{"formula": "Sr2CuGaO3S", "sg": "P4/nmm", "case": "Sn substituting for Ga, 25% Sn", "xc": "DD-r2SCANH", "remark": "doubtful", "computed largest energy gap near the Fermi level [eV]": 0.749, "total spin moment per cell [Bohr magnetons]": 0.500, "maximum local spin moment [Bohr magnetons]": 0.081, "observed": "undoped Sr2CuGaO3S (P4/nmm): band gap = 2.43 eV (powder, diffuse reflectance)"}
{"formula": "rhombohedral ordered Cd0.875Zn0.125Se0.125Te0.875", "sg": "R3m", "case": "neutral missing tellurium atom (v(Te)) (site 6 of 7), 48-atom cell", "xc": "DFT-HSE06", "computed largest energy gap near the Fermi level [eV]": 1.530, "computed HOMO-LUMO energy gap ΔE_HL [eV]": 1.530}